Computed values

| Formula | Symmetry | Case | experiment | Method | Remark | Result |
|---|---|---|---|---|---|---|
| AuCu<sub>4</sub>Rh | Pmmm | biaxial ε<sub>∥</sub> = +3%, (001) plane | - | PET-OMAD-S (machine-learned potential) | - | volume 13.0 Å³/atom |
| F<sub>5</sub>V | P4/n | - | - | r2SCAN | doubtful | mean electron effective mass 9.06 m_e |
| CdI2-type Te<sub>2</sub>Ti | - | +1% uniaxial deformation along [11-20] | - | vdW-DF2 | - | density of states within about 0.2 eV of the Fermi level 0.573 states/eV per atom; mean Fermi velocity 2.413 10⁵ m/s; energy relative to the unstrained cell 0.475 meV/atom; uniaxial stress, positive in tension 0.521 GPa |
| ordered Sr<sub>0.5</sub>Ca<sub>0.5</sub>O<sub>2</sub> | C2/m | - | - | r2SCAN | - | calculated band gap 2.77 eV |
| C<sub>3</sub>H<sub>20</sub>N<sub>4</sub>S<sub>10</sub> | Fmm2 | at 1 GPa | - | LDA | - | calculated smallest direct gap 1.472 eV |
| Mg<sub>5</sub>S<sub>4</sub>Te<sub>2</sub>Zn | P3m1 | - | - | HSE06 | - | calculated smallest direct gap 1.731 eV |
| Co7Al | Fm-3m | +1.6% biaxial strain in the (001) plane, other dimensions held | - | LDA | - | density of states within about 0.2 eV of the Fermi level 1.471 states/eV per atom; spin polarisation near the Fermi level -64.71 %; largest spin moment on one atom 1.468 μB |
| Ga<sub>3</sub>Zn | Cmmm | - | - | r2SCAN | - | calculated band gap 0.00 eV |
| HgLi<sub>2</sub>Se<sub>4</sub>Si | Ama2 | - | - | SCAN+rVV10 | doubtful | hole mass (harmonic mean over directions) 0.383 m_e |
| AlGeLa | P-6m2 | - | - | PET-OMAD-S (machine-learned potential) | - | lowest optical phonon at the zone centre (negative if imaginary) 36.40 cm⁻¹ |
| BiSnTl | I4mm | - | - | PBEsol | - | density 10.14 g/cm³; mean distance to the nearest neighbour 3.275 Å; lattice constant a 3.754 Å; lattice constant c 12.36 Å; mean distance from the Tl site to its 12 nearest neighbours 3.545 Å |
| LaNa2BiS4 | P-1 | -1% uniaxial strain along [001] | - | MACE-MPA-0 (machine-learned potential) | - | volume 25.2 Å³/atom |
| AsBiGa<sub>2</sub> | I-42d | at 3 GPa | - | AM05 | - | volume 26.1 Å³/atom |
| Cd2Zn3S4Te | R3m | on the lattice of Mg2Zn3S4Te | - | r2SCAN | doubtful: the gap is so narrow that the bands may be crossed or inverted | calculated band gap 0.10 eV |
| C<sub>4</sub>N<sub>5</sub>S<sub>3</sub> | P-1 | - | volume = 14.26 Å³/atom (293 K, diffraction) | optPBE-vdW | - | volume 14.2 Å³/atom |
| Ba<sub>2</sub>O<sub>6</sub>PbTa | P4/mmm | - | - | MS-PBEl | - | density of states within about 0.2 eV of the Fermi level 0.077 states/eV per atom |
| CaIrPd | Imma | - | - | PBEsol | - | volume 17.8 Å³/atom |
| MnP-type AsMo | Pnma | under +2.25% shear between [001] and [010] | - | HSE06 | - | density of states within about 0.2 eV of the Fermi level 0.354 states/eV per atom; energy relative to the unstrained cell 2.130 meV/atom; shear stress 1.798 GPa |
| CaGeTe<sub>2</sub> | P4/mmm | - | - | PBEsol | - | shear modulus (Hill average) 27.94 GPa; Young's modulus (Hill average) 69.87 GPa; elastic constant C11 88.61 GPa; elastic constant C12 45.15 GPa; elastic constant C13 10.53 GPa; elastic constant C33 110.8 GPa |
| C<sub>2</sub>H<sub>12</sub>Ga<sub>2</sub>N<sub>2</sub> | P2<sub>1</sub>/c | - | - | vdW-DF-cx | - | mean electron effective mass 1.06 m_e |
| NTi<sub>2</sub>Zn | P6<sub>3</sub>/mmc | - | - | PBEsol | - | volume 12.8 Å³/atom |
| ordered Hf<sub>0.5</sub>Ti<sub>0.5</sub>As<sub>0.5</sub>Sb<sub>0.5</sub> | P3m1 | P3m1-ordered, unlike-pair fraction 38% | - | HSE12 | - | calculated band gap 0.00 eV |
| CoCr<sub>2</sub>O<sub>6</sub>Sn | R3 | at the lattice parameters of MnCr<sub>2</sub>SnO<sub>6</sub> | - | PBEsol | - | calculated band gap 0.20 eV |
| Cs2HfBr5I | I4mm | -1% biaxial strain in the (110) plane | - | HSE06 | - | strain normal to the (110) plane 0.866 % |